{"formula": "Rh", "sg": "Fm-3m", "case": "-1.2% uniaxial strain along [111]", "xc": "revTPSS", "density of states N(E) averaged over approximately EF ± 0.2 eV [states/eV per atom]": 1.260, "mean Fermi speed [10⁵ m/s]": 6.258, "strain energy per atom [meV per atom]": 3.378, "uniaxial normal stress (compression negative) [GPa]": -6.654}
{"formula": "calcium silver antimonide CaAgSb", "sg": "Pnma, no. 62", "xc": "ωB97X", "theoretical energy gap [eV]": 4.28}
{"formula": "TiGeO4", "sg": "I41/amd, no. 141", "case": "at the lattice parameters of ZrGeO4", "xc": "DD-r²SCANH", "theoretical energy gap [eV]": 4.01}
{"formula": "intermetallic Mn5In", "sg": "Cmmm, no. 65", "case": "-1% [010] uniaxial strain", "xc": "DFT (PBEsol)", "unit cell dimension a [Å]": 3.846, "cell parameter along the b axis [Å]": 9.978, "lattice constant c [Å]": 3.836, "density [g/cm^3]": 8.788, "mean NN distance [Å]": 2.413, "shortest center-to-vertex distance in the Mn coordination polyhedron [Å]": 2.277}
{"formula": "TaWCSi", "sg": "R3m, no. 160", "xc": "HSE06 hybrid DFT", "density of states N(E) averaged over approximately EF ± 0.2 eV [states/eV per atom]": 0.591, "mean Fermi speed [10⁵ m/s]": 5.099}
{"formula": "HfZrTiO6", "sg": "P3m1", "xc": "DFT (PBEsol)", "theoretical minimum direct energy gap [eV]": 2.023}
{"formula": "MgCdSSe", "sg": "R3m, no. 160", "case": "-1.5% [0001] uniaxial strain", "xc": "HSE06 hybrid DFT", "theoretical minimum direct energy gap [eV]": 2.243, "strain energy per atom [meV per atom]": 1.241, "uniaxial normal stress (compression negative) [GPa]": -1.016}
{"formula": "intermetallic Ag5Sn2", "sg": "P-1, no. 2", "case": "under biaxial strain of -0.8% in the (010) plane", "xc": "DFT (PBEsol)", "atomic volume [A^3/atom]": 18.6}
{"formula": "CO2-III", "case": "at p = 4 GPa", "xc": "r²SCAN+rVV10", "direction-averaged hole mass mh (harmonic mean) [m_e]": 2.069}
{"formula": "calcium silver germanide CaAg2Ge2", "sg": "I4/mmm, no. 139", "case": "under biaxial strain of +3% in the (001) plane", "xc": "r2SCAN meta-GGA", "atomic volume [A^3/atom]": 21.0, "expt.": "unstrained CaAg2Ge2 (I4/mmm): volume = 20.49 Å³/atom (diffraction)"}
{"formula": "zirconium iridium copper silicide Zr2Ir3CuSi4", "sg": "P-4m2, no. 115", "xc": "PET-OMat-S (machine-learned potential)", "lowest zone-center optical phonon frequency (negative if imaginary) [1/cm]": 63.82}
{"formula": "silver tin indium telluride AgSn2InTe4", "sg": "P2/m, no. 10", "case": "under biaxial strain of +1.5% in the (100) plane", "xc": "r2SCAN meta-GGA", "unit cell dimension a [Å]": 7.405, "cell parameter along the b axis [Å]": 4.460, "lattice constant c [Å]": 7.699, "density [g/cm^3]": 6.748, "mean NN distance [Å]": 3.069, "shortest center-to-vertex distance in the In coordination polyhedron [Å]": 3.063}
{"formula": "BiAs7S12", "sg": "Pm", "case": "+1.6% biaxial strain in the (010) plane", "xc": "PET-OMAD-S+D3(BJ) (machine-learned potential)", "strain energy per atom [meV per atom]": 1.849, "⟨σ∥⟩ (tension positive) [GPa]": 0.895}
{"formula": "In3Sb2As", "sg": "I4/mmm, no. 139", "xc": "r2SCAN meta-GGA", "density [g/cm^3]": 6.907, "mean NN distance [Å]": 2.901, "unit cell dimension a [Å]": 4.222, "lattice constant c [Å]": 17.88, "average distance from the Sb site to its 6 nearest neighbors [Å]": 3.016}
{"formula": "Ba2SrWO6", "sg": "C2/m", "xc": "evGW@r²SCAN", "theoretical minimum direct energy gap [eV]": 5.294}
{"formula": "intermetallic TiNb6In", "sg": "Amm2, no. 38", "xc": "r2SCAN meta-GGA", "unit cell dimension a [Å]": 3.370, "cell parameter along the b axis [Å]": 9.303, "lattice constant c [Å]": 9.324, "density [g/cm^3]": 8.181, "mean NN distance [Å]": 2.819, "shortest center-to-vertex distance in the Ti coordination polyhedron [Å]": 2.764}